## HfSnO3 in R-3, 2D sheet, 1L nanosheet
HSE06@PBE results
CBM depth below vacuum: 1.43 eV

## HfSiO4 in I41md
DFT (LDA) results
volume per atom: 9.9 Å^3/atom
measured: HfSiO4 (I41/amd): volume 10.73 Å³/atom (diffraction)

## Y2Sc5InN8 in Cmmm
DFT (r2SCAN) results
formation energy from the elements: -1.82 eV atom⁻¹

## CuAgLi4Sb2 in R3m
DFT (PBEsol) results
remark: doubtful: it includes the strain energy of another functional's geometry
formation energy from the elements: -0.44 eV atom⁻¹